Calculated properties

* Hf$_{2}$MoPd in P4/mmm: TM formation energy -0.44 eV/atom
* RbLiSe in P4/nmm: PET-OMAD-S (machine-learned potential) (remark: without LO-TO splitting) highest zone-center phonon frequency 347 cm-1
* rock-salt gallium(III) nitride in Fm$\bar{3}$m: DFT-PBEsol volume 9.4 Å³/atom; vs observed: GaN (P63mc): volume = 11.52 Å³/atom (diffraction)
* Ni$_{6}$Cu$_{2}$C in Fm$\bar{3}$m, lattice parameters set to Ni$_{6}$Zn$_{2}$C values: MS-PBEl density of states within about 0.2 eV of the Fermi level 1.033 states/eV per atom
* Cs$_{3}$SO$_{4}$H in P$\bar{4}$3m: B1WC calculated smallest direct gap 4.222 eV
* B$_{2}$NP in P$\bar{4}$m2: PBE0 calculated smallest direct gap 2.121 eV
* SnGe$_{3}$Se$_{3}$Te in Pm: MS1 (remark: doubtful: it includes the strain energy of another functional's geometry) formation energy -0.13 eV/atom
* Cd2Sc3InO8 in R-3m, -3.6% biaxial strain in the (0001) plane: DFT (r2SCAN) static dielectric constant 12.7
* WTiSi$_{3}$C$_{5}$ in P3m1, ε_[11$\bar{2}$0] = -0.8%, uniaxial: HISS calculated band gap 0.00 eV
* HfSiC$_{2}$ in P3m1, ε_[0001] = +1%, uniaxial: DFT (r2SCAN) mean transverse strain -0.313 %
* nitrogen (N) in P6$_{3}$/mmc, P = 1.5 GPa: HSE06+D3 calculated smallest direct gap 8.853 eV; vs observed: N2 (Pa-3): optical gap = 8.5 eV (film, 6 K, VUV absorption)
* AgTlTe in Pnma: DFT-PBEsol volume 26.8 Å³/atom; vs observed: volume = 27.63 Å³/atom (diffraction)
* LaYCu$_{2}$O$_{4}$ in P$\bar{3}$m1, 1/1 SL: rev-vdW-DF2 mean electron effective mass 0.94 m_e
* SnPt$_{2}$S$_{2}$Se$_{4}$ in C2: optB88-vdW volume 23.9 Å³/atom
* molybdenum diarsenide (MoAs$_{2}$) in C2/m, ε_[001] = +1.5%, uniaxial: MACE-MPA-0 (machine-learned potential) energy relative to the unstrained cell 2.752 meV/atom, uniaxial stress, positive in tension 3.426 GPa
* Y$_{3}$Ru$_{2}$Pt in P4/mmm: r²SCAN+rVV10 formation energy -0.68 eV/atom